{"compound": "In₅AlSb₆", "space_group": "P3m1", "system": "neutral Li at an interstitial site, 36-atom cell, from the pure elements", "method": "PBEsol", "remark": "doubtful", "defect formation enthalpy ΔHf [eV]": -0.3}
{"compound": "Ba2FeCu3Ga10", "space_group": "Cm", "method": "HSE06", "formation energy [eV per atom]": -0.2}
{"compound": "(110) Fe₂Ir₃Zn surface", "space_group": "P4/mmm", "system": "7.6 Å film", "method": "PBEsol+DMFT", "calculated energy gap [eV]": 0.0}
{"compound": "(001) CsHg₂GaTe₄ surface", "space_group": "I222", "system": "4.7 Å film", "method": "HSE06", "calculated energy gap [eV]": 2.8}
{"compound": "K2PdF3Br", "space_group": "Amm2", "method": "PBEsol", "remark": "without LO-TO splitting", "highest optical phonon frequency at Γ [cm^-1]": 513}
{"compound": "Sc₃As₂Te", "space_group": "I4/mmm", "system": "neutral Te on the As site, 30-atom cell, from the pure elements", "method": "PBEsol", "defect formation enthalpy ΔHf [eV]": 0.2}
{"compound": "(110) K₂Pd₃Se₄ surface", "space_group": "Fmmm", "system": "10.9 Å film", "method": "HISS", "vacuum work function [eV]": 4.6}
{"compound": "(100) CuBiO₃ surface", "space_group": "Pnma", "system": "13.2 Å film", "method": "HSE06", "calculated energy gap [eV]": 0.0}
{"compound": "LaNi₂Al₃", "space_group": "P6/mmm", "system": "substitutional Sr on the La site, 1 in 9", "method": "HISS", "near-Fermi-level density of states (DOS, window half-width ≈ 0.4 eV) [states/eV per atom]": 0.465}
{"compound": "Ti₃AgS₆", "space_group": "P3̄1c", "system": "neutral Ti self-interstitial, 40-atom cell", "method": "r2SCAN", "largest displacement magnitude among host-lattice atoms [Å]": 0.205}
{"compound": "ScIrGa2", "space_group": "P21/m", "system": "(001) surface, 9.6 Å film", "method": "WC", "near-Fermi-level density of states (DOS, window half-width ≈ 0.2 eV) [states/eV per atom]": 0.473}
{"compound": "delta-strontium metasilicate", "method": "r2SCAN", "length of lattice vector a [Å]": 6.944, "unit-cell edge length b [Å]": 6.957, "unit-cell edge length c [Å]": 9.706, "expt.": "a = 6.874, b = 6.894, c = 9.717 Å (on the paper's own axes)"}
{"compound": "Ga₅AlAsSb₅", "space_group": "P3m1", "system": "neutral Sb monovacancy (site 4 of 5), 36-atom cell", "method": "LDA", "calculated HOMO-LUMO gap [eV]": 0.000}
{"compound": "HfNbO₄", "space_group": "P4̄2₁m", "method": "r²SCAN+D3(BJ)", "near-Fermi-level density of states (DOS, window half-width ≈ 0.4 eV) [states/eV per atom]": 0.567}
{"compound": "CoGa₄Al", "space_group": "I4/mcm", "method": "HISS", "near-Fermi-level density of states (DOS, window half-width ≈ 0.4 eV) [states/eV per atom]": 0.221}
{"compound": "Ta3V3RhNi", "space_group": "R3", "method": "WC", "remark": "doubtful: it includes the strain energy of another functional's geometry", "mixing enthalpy with respect to Pm3̄ V₆RhNi and Pm3̄ Ta₆RhNi [meV/atom]": 20.82}